DFT results

| crystal | symmetry | measured | method | result |
|---|---|---|---|---|
| AsO5V | P4/n | - | HSE06 hybrid DFT | calculated minimum vertical gap between the valence and conduction bands 3.89 eV; calculated E_g (with SOC) 3.81 eV |
| Mo12O47SeZr6 | Cm | - | HSE06 hybrid DFT | calculated minimum vertical gap between the valence and conduction bands 2.86 eV; calculated E_g (with SOC) 2.76 eV |
| Mg2Sb2Te5Yb6 | R-3m | - | HSE06 hybrid DFT | calculated minimum vertical gap between the valence and conduction bands 1.59 eV |
| SSn | Pca21 | SSn (orthorhombic alpha, Pnma): smallest direct gap = 1.5 eV | r²SCAN+rVV10 | calculated minimum vertical gap between the valence and conduction bands 0.82 eV |
| NaAc2SbO6 | P21/c | - | HSE06 hybrid DFT | calculated minimum vertical gap between the valence and conduction bands 5.60 eV; calculated E_g (with SOC) 5.29 eV |
| Ca3CdMgO5 | P3m1 | - | HSE06 hybrid DFT | calculated minimum vertical gap between the valence and conduction bands 2.82 eV |
| Cl4In2S | P-1 | - | HSE06 hybrid DFT | calculated minimum vertical gap between the valence and conduction bands 3.55 eV |
| GaI | Cmcm | - | HSE06+D3 | calculated minimum vertical gap between the valence and conduction bands 1.74 eV; calculated E_g (with SOC) 1.65 eV; density 5.55 g/cm3; energy relative to competing phases 45 meV atom⁻¹ |